Computed values

Formula, Space group, Method, Mean atomic volume of the structure optimised with a machine-learned potential and not with DFT [Å³/atom], "E_f (MLIP energy and geometry, not DFT-relaxed) [eV atom⁻¹]", "MLIP energy above competing phases (MLIP-relaxed structure, no DFT relaxation) [meV atom⁻¹]", experimental value
CuAlSi2N4, Pc, "a learned potential, on a structure that the potential relaxed and DFT didn't", 9.83, -1.073, 67, -
Be11Al2C7, R3m, "a learned potential, on a structure that the potential relaxed and DFT didn't", 7.52, -0.292, 45, -
cesium tin triiodide, P21/c, "a learned potential, on a structure that the potential relaxed and DFT didn't", 41.39, -1.046, 24, "CsSnI3 (Pnma): volume = 43.59 Å³/atom (300 K, diffraction)"
Rb3Ni5O10, P1, "a learned potential, on a structure that the potential relaxed and DFT didn't", 12.76, -1.235, 6, -
Be2B2O5, Fmm2, "a learned potential, on a structure that the potential relaxed and DFT didn't", 11.09, -2.780, 122, -
KNa2Be3P3, C2/m, "a learned potential, on a structure that the potential relaxed and DFT didn't", 20.26, -0.502, 68, -
NaAgF4, C2/m, "a learned potential, on a structure that the potential relaxed and DFT didn't", 14.29, -1.702, 23, NaAgF4 (I4/mcm): volume = 13.50 Å³/atom (diffraction)
MgRu2Ge, Fm-3m, "a learned potential, on a structure that the potential relaxed and DFT didn't", 13.71, -0.187, 73, -
Cs2NiHPO5, Cc, "a learned potential, on a structure that the potential relaxed and DFT didn't", 17.07, -2.024, 47, -
Pt2TiGa, P63/mmc, "a learned potential, on a structure that the potential relaxed and DFT didn't", 15.78, -0.849, 24, -
KSrFe3O6, Fmmm, "a learned potential, on a structure that the potential relaxed and DFT didn't", 21.82, -1.939, 129, -
Ba2Ge5S12, P1, "a learned potential, on a structure that the potential relaxed and DFT didn't", 23.63, -0.893, 47, -
Ca2GaTi2F15, P63/m, "a learned potential, on a structure that the potential relaxed and DFT didn't", 14.32, -3.558, 84, -
ScNiGe3, Cmmm, "a learned potential, on a structure that the potential relaxed and DFT didn't", 16.64, -0.468, 47, -
Li6SnSi, R3m, "a learned potential, on a structure that the potential relaxed and DFT didn't", 15.94, -0.276, 79, -
Ni3MoO6, C2/m, "a learned potential, on a structure that the potential relaxed and DFT didn't", 10.27, -1.414, 154, -